Calculations on Co5NiGa6(010) surface in Cmmm (film 18.1 angstroms in thickness) with WC yield a total magnetic moment per atom of 0.0 μB/atom. With r²SCAN+rVV10, we obtain for the (001) surface of Ni3Si4 in C2/m (9.0 Å film) a surface formation energy of 1.9 J m-2. Calculations on a sheet of SnAu2F8 in P-1 (2 layers) with rVV10 yield an electron effective mass m* of 2.99 m_e. With BLYP, we obtain for bismuth at the nickel position (Bi_Ni) in Cs2Ni3S4 in P63/mmc (1 in every 12 substituted) (remark: doubtful: the moment doesn't fit the electron count, so bands are partly filled on this k-mesh) a total magnetic moment per cell of 0.608 μ_B and a largest local spin magnetic moment μ_spin of 0.178 μ_B. With DFT (PBEsol), we obtain for YPd3Al2 in P63/mmc an electronic DOS in a window of about ±0.4 eV centered on the Fermi energy of 0.442 states/eV per atom. With DFT (LDA), we obtain for neutral interstitial barium (Ba_i) in Ba4SrAu2O8 in I4/mmm (30-atom simulation cell) a total magnetic moment per cell of 0.000 μ_B and a largest local spin magnetic moment μ_spin of 0.000 μ_B. Calculations on the (10-10) surface of YbZnPb in P63mc (4.1 Å film) with DFT (LDA) (remark: doubtful) yield an electronic DOS in a window of about ±0.2 eV centered on the Fermi energy of 0.633 states/eV per atom. With DFT (LDA), we obtain for scandium at the niobium position (Sc_Nb) in 1T-NbSe2 (doped with 11.1% scandium) an electronic DOS in a window of about ±0.4 eV centered on the Fermi energy of 0.533 states/eV per atom. Calculations on CoRuNi2Si2 in Pmn21 with MACE-MPA-0 (machine-learned potential) yield a formation enthalpy of -0.5 eV/atom. With DFT (r2SCAN), we obtain for a neutral O vacancy (site 3 of 4) in Rb4CuSi2O7 in P-1 (28-atom cell, from the pure elements) a defect formation enthalpy ΔH_f of 5.7 eV. With PET-OMat-S (machine-learned potential), we obtain for V3Se4 in P63/m a volume per atom of 19 A^3/atom. Measurements on V3Se4 (C2/m) find a volume of 18.24 Å³/atom (diffraction). Calculations on Bi2Te3-type In2Te3 with rVV10 yield an electronic DOS in a window of about ±0.4 eV centered on the Fermi energy of 0.406 states/eV per atom. With DFT (r2SCAN), we obtain for a neutral missing molybdenum atom (Va_Mo) in VMo2 in I4/mmm (27-atom simulation cell) an avg. 1NN radial relaxation around the defect (+ outward, − inward) of -0.054 Å and a maximum displacement of a host atom from its unrelaxed position of 0.064 Å. Calculations on ZrPdAg(110) surface in I4mm (film 4.9 angstroms in thickness) with mBEEF yield an electronic DOS in a window of about ±0.2 eV centered on the Fermi energy of 0.746 states/eV per atom. Calculations on neutral interstitial yttrium (Y_i) in YB in R-3m (28-atom simulation cell) with SG4 yield an electronic DOS in a window of about ±0.4 eV centered on the Fermi energy of 0.633 states/eV per atom. Calculations on Ba8Rh3Ag in R-3m with hybrid DFT (HSE06) yield an electronic DOS in a window of about ±0.4 eV centered on the Fermi energy of 0.541 states/eV per atom.